Sn4Se5S3 [Cm], sheet, 1 layer by r2SCAN+D3(BJ) -> nearest-neighbor distance averaged over all atoms 2.633 angstrom, thickness between the outermost atoms 3.199 angstrom, unit-cell parameter a 7.523 angstrom, cell parameter along the b axis 13.02 angstrom
As8Ga5In3 [Amm2], In_As (q = 0) (site 1 of 5), 32-site supercell by GGA-PBEsol -> calculated energy gap between occupied and unoccupied states 0.000 eV
MoS4W [C2/m], isolated sheet, 2 monolayers by MACE-MPA-0+D3(BJ) (machine-learned potential) -> cleavage energy Ecl 0.5 J/m^2
Pb2Sn2Te3Se [I4/mmm] by PET-OMat-S (machine-learned potential) (remark: doubtful: the cell and its end members may not have kept one structure) -> alloy formation enthalpy from the P4/mmm parent compounds PbSnTe2 and PbSnSe2 18.10 meV atom⁻¹
GaNi3, (111) thin film, approximately 8 Å thick, with Al on the outermost Ga sites by RPBE -> workfunction 4.5 eV
NaLiSbNbO6 [R3] by MACE-MPA-0 (machine-learned potential) -> average volume per atom 12 Å^3/atom
villiaumite (sodium fluoride) by GGA-PBE -> unit-cell parameter a 4.696 angstrom, ρ_calc 2.693 g/cm3, nearest-neighbor distance averaged over all atoms 2.348 angstrom, average distance from Na to its 6 nearest neighbors 2.348 angstrom [expt.: a = 4.629 Å (rock salt), density = 2.79 g/cm³ (293 K)]
Ag2ZnSiSO3 [Pc] by GGA-PBEsol -> average volume per atom 14 Å^3/atom
3R-molybdenum disulphide, isolated sheet, 2 monolayers by HSE06@PBE (remark: doubtful) -> electron affinity χ 3.9 eV [expt.: MoS2 (P63/mmc): electron affinity = 4 eV]
AsGaInN [P3m1], (11-20) facet, 3.7 Å slab by GGA-PBEsol -> nearest-neighbor distance averaged over all atoms 2.030 angstrom, distance between the top and bottom atomic planes of the slab 2.967 angstrom, closest atom–atom distance 1.834 angstrom
tetragonal lithium indium oxide, (001) facet, 7.1 Å slab by PBE+D3(BJ) -> electron affinity χ 4.4 eV
cadmium fluoride, (111) thin film, approximately 10 Å thick, with Br on the outermost F sites by GGA-PBE -> ionisation energy 7.1 eV
Ag2Sb2SeTe3 [I4/mmm] by r²SCAN -> ρ_calc 7.088 g/cm3, nearest-neighbor distance averaged over all atoms 2.974 angstrom, unit-cell parameter a 5.974 angstrom, c lattice constant 12.09 angstrom, average distance from Te to its 6 nearest neighbors 3.007 angstrom, average distance from Se to its 6 nearest neighbors 2.975 angstrom
YAlN2 [P3m1] by SevenNet-0 (machine-learned potential) -> formation energy -1.2 eV/atom
Cd2Hg8S8SeTe [Pm] by MACE-MPA-0 (machine-learned potential) -> average volume per atom 28 Å^3/atom
Al2As8GaIn5 [Pm] by GGA-PBE (remark: doubtful: it includes the strain energy of another functional's geometry) -> alloy formation enthalpy from the Pm parent compounds Ga3AlAs4 and In3AlAs4 2.083 meV atom⁻¹
KS2Y [R-3m] by HSE06@PBE -> calculated E_gap 3.4 eV [expt.: KS2Y (R-3m): optical gap = 4.01 eV (at room temperature, from photoluminescence excitation spectra, on an Eu-doped single crystal)]
O4SiSn [Cmmm], Si_Sn (q = 0), 24-site supercell by PBE0@PBE -> calculated largest spacing between adjacent energy levels near the Fermi level 4.658 eV, calculated energy gap between occupied and unoccupied states 4.658 eV
AuGeLi2 [F-43m], Pd_Au, 1 out of 8 by r²SCAN -> unit-cell parameter a 6.151 angstrom, average distance from the dopant site to its 8 nearest neighbors 2.620 angstrom, volume change per atom -0.966 %
ScPb2TaO6 [Amm2], In substituting for Pb, 1 in 6 by SevenNet-l3i5 (machine-learned potential) -> substitutional energy 0.8 eV
Al2CTe [R3m], (11-20) facet, 5.4 Å slab by GGA-PBEsol -> ionisation energy 4.4 eV
rutile-type zirconium dioxide, (001) facet, 8.2 Å slab by HSE06@PBE -> electron affinity χ 1.4 eV [expt.: ZrO2 (phase not stated): electron affinity = 2.4 eV]
AlAs2B [R3m], (11-20) facet, 9.3 Å slab by r²SCAN -> electron affinity χ 4.5 eV
Y2ScGaN4 [R3m] by GGA-PBEsol -> formation energy -1.4 eV/atom